First-principles data

- tetragonal RuRh2Al3 [P4/mmm, no. 123]: optPBE-vdW formation energy per atom -0.96 eV per atom
- Ir7Pd2 [P-62m], on the lattice of Ni7Pd2: r2SCAN DOS near EF (about ±0.2 eV) 0.944 states/eV per atom, Voigt–Reuss–Hill shear modulus 219.4 GPa, polycrystalline Young's modulus (Hill) 603.3 GPa, single-crystal elastic constant C11 1179 GPa, single-crystal elastic constant C12 730.6 GPa, single-crystal elastic constant C13 519.6 GPa
- monoclinic Cu2SiSe3 [Cc, no. 9], (010) in-plane biaxial strain of +2.25%: r2SCAN a-axis lattice constant 6.827 Å, lattice constant b 11.55 Å, lattice parameter c 6.829 Å, density 5.099 g/cm^3, average nearest-neighbor distance ⟨dNN⟩ 2.334 Å, minimum first-shell distance around Si 2.270 Å [observed: Cu2SiSe3 (Cc): a = 6.669, b = 11.797, c = 6.633 Å (single crystal, single-crystal X-ray diffraction, on the paper's own axes); unstrained Cu2SiSe3 (β, monoclinic, Cc): density 5.237 g/cm³ (X-ray density)]
- tetragonal LuNiSi [I4_1md, no. 109]: HSE06 (remark: without LO-TO splitting) ω_max(Γ) 391 cm-1
- triclinic Sb3As5O14 [P-1, no. 2]: SevenNet-l3i5+D3(BJ) (machine-learned potential) lowest optical phonon frequency at Γ (imaginary shown as negative) 49.98 cm-1
- BeO [P42/mnm], -1% uniaxial strain along [100]: r2SCAN-L calculated energy band gap 7.67 eV [observed: unstrained BeO (P63mc): band gap 10.6 eV]
- HfS2, sheet: LDA EA 5.45 eV
- orthorhombic La2Pd2Ag [Cmmm, no. 65]: r2SCAN a-axis lattice constant 4.207 Å, lattice constant b 14.97 Å, lattice parameter c 3.898 Å, density 8.096 g/cm^3, average nearest-neighbor distance ⟨dNN⟩ 2.881 Å, minimum first-shell distance around La 2.992 Å
- AuCuZn2 [Pmmn], -0.8% biaxial strain in the (001) plane: r2SCAN DOS near EF (about ±0.2 eV) 0.278 states/eV per atom
- rhombohedral GeSi12C [R3m, no. 160], (0001) in-plane biaxial strain of +1%: MACE-MPA-0 (machine-learned potential) volume per atom 19.6 Å3/atom
- C8H6Te2 [P21/c]: PBEsol+D3(BJ) (remark: doubtful) electron effective mass 2.55 m0
- orthorhombic SeO2 [Pmc2_1, no. 26], (010) in-plane biaxial strain of +1%: HSE06+D3 strain perpendicular to the (010) plane -0.565 %
- tetragonal ordered Ge0.75Sn0.25Se0.5Te0.5 [P4mm, no. 99], -1.6% uniaxial deformation along [110]: r2SCAN strain energy Es 3.435 meV per atom, uniaxial stress σ (positive in tension) -2.471 GPa
- LaMnAl [Imma]: BEEF-vdW DOS near EF (about ±0.2 eV) 0.965 states/eV per atom, maximum local spin moment 3.189 μ_B
- trigonal SrCu2GeSe4 [P3_221, no. 154]: HSE06 (remark: doubtful: it includes the strain energy of another functional's geometry) formation energy per atom -0.84 eV per atom
- monoclinic C4H10N2S4 [P2_1/c, no. 14], sheared by +1.5% between the [010] and [001] axes: HSE06+D3(BJ) calculated energy band gap 1.33 eV
- Hf4SnS9Se [P3m1], at 6 GPa: HSE06+D3 a-axis lattice constant 3.552 Å, lattice parameter c 27.52 Å, density 6.626 g/cm^3, average nearest-neighbor distance ⟨dNN⟩ 2.513 Å, minimum first-shell distance around Se 2.616 Å, distance from selenium to the furthest atom in its first coordination sphere 2.616 Å
- orthorhombic InSb [Pmna, no. 53], +1.5% uniaxial deformation along [001]: HSE06 calculated energy band gap 0.00 eV [observed: unstrained InSb (zincblende, F-43m): band gap 0.18 eV (298 K)]
- trigonal NbCr3Al2C2 [P3m1, no. 156]: HSE06 (remark: without LO-TO splitting) ω_max(Γ) 710 cm-1
- trigonal Ta2AgTe4 [P3m1, no. 156]: LDA DOS near EF (about ±0.2 eV) 0.597 states/eV per atom
- monoclinic PbCd2ZnSe4 [Pm, no. 6]: PBEsol calculated Eg (direct) 1.068 eV
- triclinic BeAg2SnTe4 [P1, no. 1]: LDA DOS near EF (about ±0.4 eV) 0.261 states/eV per atom
- MoW2C [Cmcm]: WC calculated energy band gap 0.00 eV
- SnSi5C6 [R3], -3% uniaxial strain along [0001]: PET-OMAD-S (machine-learned potential) strain energy Es 14.72 meV per atom, uniaxial stress σ (positive in tension) -14.20 GPa
- orthorhombic Ti2Cu3 [Cmcm, no. 63]: MACE-MPA-0 (machine-learned potential) volume per atom 14.0 Å3/atom [observed: Ti2Cu3 (I4/mmm): volume 13.77 Å³/atom (diffraction)]
- tetragonal TaAu5 [P4/mmm, no. 123], +1.5% uniaxial deformation along [100]: PET-OMat-S (machine-learned potential) volume per atom 17.9 Å3/atom
- monoclinic Li2HgSiSe3Te [Cm, no. 8]: PET-MAD-S 1.6 (machine-learned potential) Voigt–Reuss–Hill shear modulus 16.03 GPa, polycrystalline Young's modulus (Hill) 41.54 GPa, VRH Poisson's ratio 0.296, polycrystalline longitudinal sound velocity 3.350 km s⁻¹, vt (polycrystal) 1.804 km s⁻¹, Debye temperature (elastic) 203.5 K
- tetragonal Mo5Si3 [I4/mcm, no. 140], +0.75% uniaxial deformation along [110]: r2SCAN a-axis lattice constant 9.676 Å, lattice parameter c 4.886 Å, density 8.189 g/cm^3, average nearest-neighbor distance ⟨dNN⟩ 2.511 Å, minimum first-shell distance around Mo 2.443 Å, distance from molybdenum to the furthest atom in its first coordination sphere 3.254 Å [observed: unstrained Mo5Si3 (W5Si3 type, I4/mcm): a = 9.648, c = 4.913 Å; unstrained Mo5Si3 (tetragonal, I4/mcm): density 8.24 g/cm³]
- tetragonal ordered Ta0.75Nb0.25Ru [I4/mmm, no. 139]: revTPSS (remark: doubtful: it includes the strain energy of another functional's geometry) formation energy per atom -0.27 eV per atom
- trigonal Cs2YScTe4 [P-3m1, no. 164]: LDA calculated Eg (direct) 1.371 eV
- orthorhombic KCuS [Cmcm, no. 63]: PET-MAD-S 1.6 (machine-learned potential) Voigt–Reuss–Hill shear modulus 29.25 GPa, polycrystalline Young's modulus (Hill) 71.82 GPa, VRH Poisson's ratio 0.228, polycrystalline longitudinal sound velocity 4.896 km s⁻¹, vt (polycrystal) 2.907 km s⁻¹, Debye temperature (elastic) 344.4 K
- monoclinic Sr2WAgO6 [C2/m, no. 12]: r2SCAN a-axis lattice constant 10.26 Å, lattice constant b 5.571 Å, lattice parameter c 5.647 Å, density 6.747 g/cm^3, average nearest-neighbor distance ⟨dNN⟩ 2.052 Å, ∠(a, c) of the conventional cell 120.9 degrees